Compound	Symmetry	Method	Remark	Bulk modulus B [GPa]	experiment
AlN	Fm-3m	PBE	-	250	bulk modulus 221 GPa (rock-salt, high-pressure phase, zero-pressure value, energy-dispersive XRD)
Fe3Cu	Pm-3m	PBEsol	-	173	-
CoTc3	Pm-3m	PBE	-	292	-
Hg3Zn3Se3TeS2	P31m	r2SCAN+D3(BJ)	-	59	-
Ta2NbC3	I4/mmm	PET-OMAD-S (machine-learned potential)	-	299	-
Ni2CuAl	Pmm2	EAM (force field)	doubtful: it relaxed to a cell whose proportions differ from the given one's by over 8%	73	-
BaCa2As2	Cmc2_1	PBEsol	-	39	-
calcite-type ScBO3	R-3c	PBE	-	160	bulk modulus 166 GPa (synchrotron powder XRD in a diamond anvil cell at room temperature)
3C-GaP	-	PBEsol	-	85	bulk modulus 89.8 GPa (adiabatic, ultrasonic)
YScN2	P4/mmm	PET-OMat-S+D3(BJ) (machine-learned potential)	-	175	-
Cu6Br5Cl	P31m	PET-OMAD-S (machine-learned potential)	-	56	-
RuNiGe2	P21	MACE-MPA-0 (machine-learned potential)	-	141	-
BaSrHfTiO6	Pmmm	MACE-MPA-0+D3(BJ) (machine-learned potential)	-	172	-
BiSbSe2Te	R-3m	SevenNet-0+D3(BJ) (machine-learned potential)	-	43	BiSbSe2Te (alloy, R-3m): bulk modulus 46.5 GPa (high-pressure X-ray diffraction)
Cd6S4TeSe	C222	PBE	-	48	-
Hf2SiGeO8	Cmmm	PBEsol	-	243	-
Fe2Pt3PdNi2	Cmmm	SevenNet-0 (machine-learned potential)	-	160	-
CuInTe2	I-42d	PBEsol	-	51	bulk modulus 45 GPa (at room temperature)
PtRu3Ni2Si3	Amm2	MACE-MPA-0 (machine-learned potential)	-	220	-
zinc-blende CdS	F-43m	PET-OMAD-S+D3(BJ) (machine-learned potential)	-	65	CdS (greenockite, P63mc): bulk modulus 60.7 GPa (single crystal, 298 K, adiabatic, constant electric field)
Zn4TeS2Se	Pm	PBEsol	-	65	-
HfSnO4	C2/m	SevenNet-l3i5 (machine-learned potential)	-	164	-
Ti4VN5	Immm	PET-MAD-S 1.6 (machine-learned potential)	-	265	-
MnFePdNi2Pt3	Amm2	MACE-MPA-0 (machine-learned potential)	-	199	-